At the DFT-LDA level, substitutional Sc on the Y site (Sc(Y)) in ThSi2-type Si2Y (space group I41/amd) (1 in every 10 substituted) shows a mean density of states in a window of roughly ±0.4 eV centred on EF of 0.432 states/eV per atom.

According to DFT (r2SCAN), a (110) slab of tetragonal AlTa2W (space group P4/mmm) (7.0 Å thick) has an average nearest-neighbor distance of 2.730 Å, a slab thickness between the outermost nuclei of 5.279 Å and a minimum nearest-neighbour distance of 2.682 Å.

At the DFT (r2SCAN) level, the (100) surface of Be4CdTe5 (space group I-4m2) (8.1 Å film) shows an E_vac − E_VBM of 5.12 eV.

According to hybrid DFT (HSE06), Zr5MnSb2 (space group I4/mcm) has a magnetic moment of 0.23 μ_B/atom.

Experiment gives NbO4Sc (P2/c) an optical gap of 4.8 eV (from a fit with excitons, not a Tauc plot, at room temperature, by diffuse reflectance, on a powder). According to hybrid DFT (HSE06), substitutional Ce on the Sc site (Ce(Sc)) in monoclinic wolframite NbO4Sc (1 in every 4 substituted) has a calculated largest Eg near the Fermi energy of 3.306 eV, a calculated HOMO-LUMO gap of 1.680 eV, a total spin magnetic moment of the cell of 1 μ_B and a highest spin moment of any atom of 0.968 μ_B.

At the DFT-LDA level, a (110) slab of GePtRu3Si3 (around 11 Å in thickness) shows a mean density of states in a window of roughly ±0.2 eV centred on EF of 0.336 states/eV per atom.

According to WC, monoclinic Mg3SeTe2 (space group Cc) (remark: doubtful) has a directionally averaged hole effective mass (harmonic mean) of 0.543 m0.

At the DFT (PBEsol) level, a (110) slab of tetragonal AlCo2Mo (space group P4/mmm) (5.7 Å thick) shows a work function of 4.71 eV.

At the SevenNet-l3i5 (machine-learned potential) level, substitutional Nb on the Hf site (Nb(Hf)) in orthorhombic CuHfPd2 (space group Pmmn) (1 in every 8 substituted) shows an energy of substitution of 1.52 eV.

At the DFT-LDA level, monoclinic Ni3PdPt (space group C2/m) shows a mean density of states in a window of roughly ±0.4 eV centred on EF of 1.580 states/eV per atom, a near-EF spin polarization of -51.06 % and a highest spin moment of any atom of 0.755 μ_B.

According to hybrid DFT (HSE06), a (11-20) slab of rhombohedral Ga4HgP4Se (space group R3m) (5.8 Å thick) has a calculated minimum direct band gap of 1.452 eV.

At the PET-OMat-S (machine-learned potential) level, substitutional Au on the Cu site (Au(Cu)) in tetragonal Cu2MgS4Sb (space group I-42m) (1 in every 8 substituted) shows an energy of substitution of 0.51 eV.

At the DFT (r2SCAN) level, a neutral Pd-on-Ag antisite (Pd(Ag)) in tetragonal AgNiPd6 (space group P4/mmm) (32 atoms per supercell) shows a mean radial displacement of the defect's first coordination shell (positive outward) of -0.016 Å and a greatest distance moved by any host atom of 0.023 Å.

At the DFT (r2SCAN) level, substitutional Pt on the Ir site (Pt(Ir)) in hexagonal Ir3O12Sr5 (space group P-62m) (1 in every 6 substituted) shows an energy of substitution of 0.72 eV.

Experimentally, NbO4Y (C2/c) has a band gap of 4.1 eV (powder, absorption edge and luminescence excitation). At the hybrid DFT (HSE06) level, fergusonite NbO4Y (space group C2/c) shows a calculated largest Eg near the Fermi energy of 5.225 eV and a calculated HOMO-LUMO gap of 5.225 eV.

According to vdW-DF2, the (11-20) surface of BeHgZn2S4 (space group R3m) (9.4 Å film) has an E_vac − E_VBM of 6.14 eV.

According to DFT (r2SCAN), a neutral Te interstitial in Hg2Zn5Te7 (space group I-4m2) (28-atom cell) has a greatest distance moved by any host atom of 1.365 Å.

At the rMS-RPBEl level, substitutional S on the Se site (S(Se)) in α-GeSe (1 in every 16 substituted) (remark: doubtful: it includes the strain energy of another functional's geometry) shows an energy of substitution of -0.01 eV.

According to DFT (PBEsol), monoclinic GaIn6Se3Te4 (space group Cm) has a mean density of states in a window of roughly ±0.4 eV centred on EF of 0.425 states/eV per atom.

At the DFT (r2SCAN) level, monoclinic ordered Hf0.5Zr0.5Ta0.75Nb0.25Sn (space group C2) shows a mean density of states in a window of roughly ±0.4 eV centred on EF of 0.510 states/eV per atom.

According to DFT (r2SCAN), a (010) slab of monoclinic RuTaTi4 (space group C2/m) (4.5 Å thick) has an average nearest-neighbor distance of 2.490 Å, a slab thickness between the outermost nuclei of 2.307 Å and a minimum nearest-neighbour distance of 2.393 Å.

According to DFT (r2SCAN), tetragonal Cu2MnS4Si (space group I-42m) (remark: without LO-TO splitting) has a highest-frequency Γ mode without LO–TO splitting of 497 1/cm.

According to r2SCAN+SOC, a (100) slab of tetragonal Al2GaP2Sb (space group I-4m2) (10.0 Å thick) has a surface energy γ of 0.76 J/m².

At the rVV10 level, a two-dimensional structure of monoclinic ordered Hf0.5Ti0.5SeTe (space group Cm) (layer number N = 1) shows a work function of 5.10 eV.

At the M06-SX level, Sr4MgZnSbAs3 (space group Cm) shows a calculated energy band gap of 1.11 eV.

At the DFT (r2SCAN) level, substitutional Cd on the Sb site (Cd(Sb)) (5-fold site) in orthorhombic Ir4Sb3SnSr2 (space group C222) (1 in every 9 substituted) shows a mean density of states in a window of roughly ±0.4 eV centred on EF of 0.501 states/eV per atom.

According to DFT (r2SCAN), the (110) surface of PtPdTe4 (space group C2/m) (11.9 Å film) has a mean density of states in a window of roughly ±0.2 eV centred on EF of 0.419 states/eV per atom.

According to MACE-MPA-0 (machine-learned potential), trigonal C4Hf2SiTi (space group P3m1) (remark: doubtful: it relaxed to a cell whose proportions differ from the given one's by over 8%) has a bulk modulus of 141 GPa.

At the DFT (r2SCAN) level, a neutral Rh monovacancy (V(Rh)) in trigonal Mg3Pt2Rh (space group P-3m1) (48 atoms per supercell) shows a mean density of states in a window of roughly ±0.4 eV centred on EF of 0.240 states/eV per atom.

According to DD-r2SCANH, rhombohedral Mg3MoO6 (space group R3) has a calculated largest Eg near the Fermi energy of 4.733 eV and a calculated HOMO-LUMO gap of 4.733 eV.

According to HSE06+BSE, trigonal Cs2O3S (space group P-3m1) has an EB of the lowest-lying direct exciton of 1.396 eV, an energy of the lowest optically active exciton of 4.189 eV and a refractive index at 589 nm including excitonic effects of 1.761.

At the rVV10 level, tetragonal CoMnSe2 (space group P-4m2) (remark: doubtful) shows a bulk modulus of 33 GPa.